DFT results

LDA run on W3Se4STe in Cm finished: calculated smallest valence-to-conduction band gap at the same k-point = 1.522 eV
MEAM (force field) run on VNi5 in No. 65, uniaxial [001] strain of +3% (remark: doubtful: it relaxed to a cell whose proportions differ from the given one's by over 8%) finished: volume per atom = 11.7 Å^3/atom
LDA run on WTaCo8Al2 in No. 156 finished: electronic density of states near the Fermi level (within about 0.4 eV) = 1.294 states/eV per atom, spin polarization near the Fermi level = -4.69 %, largest on-site spin moment = 0.503 μB
HSE run on ordered AgCl0.5I0.5 in No. 156 finished: calculated smallest valence-to-conduction band gap at the same k-point = 1.658 eV
GGA-PBEsol run on ordered Cd0.2Zn0.8Se0.2Te0.8 in No. 8, [0001]–[1-100] shear strain: +1.2% (remark: doubtful: it relaxed to a cell whose proportions differ from the given one's by over 8%) finished: hole conductivity effective mass (directional harmonic mean) = 0.200 m0, total energy per atom referenced to zero strain = 0.231 meV atom⁻¹, τ = 0.223 GPa
r²SCAN run on indium pyrosilicate (In2Si2O7) in No. 11, uniaxial [100] strain of +0.75% finished: me* = 0.34 m0
r²SCAN run on SrNi2Ge2 in I4/mmm finished: electronic density of states near the Fermi level (within about 0.4 eV) = 0.612 states/eV per atom
GGA-PBEsol run on orthorhombic potassium cyanide in No. 59 finished: bulk modulus B = 17 GPa; vs measured: KCN (NaCl type, Fm-3m): bulk modulus = 14.3 GPa
LDA run on ordered CdS0.5Te0.5 in No. 123 finished: calculated energy gap = 0.00 eV
r²SCAN run on RbLiMoO4 in P63 finished: E_form = -2.31 eV/atom
GGA-PBEsol run on CsInTlBi in No. 160 (remark: without LO-TO splitting) finished: highest phonon wavenumber at q = 0 (without LO–TO splitting) = 92 cm-1
r²SCAN run on BeCdGe2As4 in No. 121 finished: volume per atom = 22.4 Å^3/atom
r²SCAN run on AgC2N3 in Pnma, at 6 GPa finished: volume per atom = 12.0 Å^3/atom; vs measured: AgC2N3 (Pnma) at ambient pressure: volume = 14.53 Å³/atom (diffraction)
GGA-PBEsol run on Sr2Pt3ZnSb4 in No. 115 (remark: without LO-TO splitting) finished: highest phonon wavenumber at q = 0 (without LO–TO splitting) = 186 cm-1
HSE run on RuRhCo2Al4 in No. 139, -0.75% equibiaxial strain in (001) finished: electronic density of states near the Fermi level (within about 0.2 eV) = 0.157 states/eV per atom, total energy per atom referenced to zero strain = 1.887 meV atom⁻¹, half-trace of the in-plane stress tensor (compression negative) = -3.440 GPa
SevenNet-l3i5 (machine-learned potential) run on Re5Ga in No. 65 finished: volume per atom = 15.1 Å^3/atom
PET-OMat-S (machine-learned potential) run on ordered PbSe0.8Te0.2 in No. 87 finished: volume per atom = 31.1 Å^3/atom
r2SCAN+D3(BJ) run on C4H5N3O2 in P1, at 2 GPa finished: longest center-to-vertex distance in the H coordination polyhedron = 1.086 Å, relative volume change = -9.463 %
r²SCAN run on MgTiCl6 in R-3 finished: E_form = -1.88 eV/atom
AM05 run on ordered Hg0.25Mg0.75S in No. 160 finished: calculated energy gap = 1.48 eV
PBEsol+DMFT run on IrCo4Ag3 in No. 156 finished: maximum dynamically screened moment of a d shell in the paramagnetic state = 0.973 μB, largest equal-time local magnetic moment of any d shell = 1.667 μB, quasiparticle mass enhancement = 2.404
GGA-PBEsol run on CsBrF2 in No. 166 finished: me* = 1.17 m0
GAM run on HfV3In2C2 in No. 156 finished: calculated energy gap = 0.00 eV
HSE run on Cs3SbF6 in R3 (remark: doubtful) finished: hole conductivity effective mass (directional harmonic mean) = 4.440 m0
HSE run on stannous telluride (SnTe) in No. 62, under biaxial strain of +2.4% in the (100) plane, other dimensions fixed finished: calculated smallest valence-to-conduction band gap at the same k-point = 1.020 eV; vs measured: unstrained SnTe (Fm-3m): band gap = 0.3 eV (0 K)
r²SCAN run on Cs2IrBr5 in No. 123 (remark: doubtful: the cells may be in different spin or electronic states, so their differences needn't come from the stated change) finished: electronic density of states near the Fermi level (within about 0.2 eV) = 0.653 states/eV per atom
GGA-PBEsol run on In3Ga4AlAs8 in Pm, -1% biaxial strain in the (010) plane finished: volume per atom = 24.4 Å^3/atom
GAM run on ordered Ge1.5Si1.5N4 in No. 174 finished: volume per atom = 11.5 Å^3/atom
PET-OMat-S (machine-learned potential) run on CrPd2 in No. 11, +1.2% equibiaxial strain in (001) finished: volume per atom = 15.1 Å^3/atom
r2SCAN+rVV10 run on Zr3SSe5 in No. 8 finished: mean distance between the zirconium site and the 6 closest atoms = 2.672 Å
bond-order (force field) run on Cd2SeTe in Pmn21 finished: volume per atom = 30.6 Å^3/atom
GAM run on RbTlSc2Se4 in No. 187 finished: me* = 1.01 m0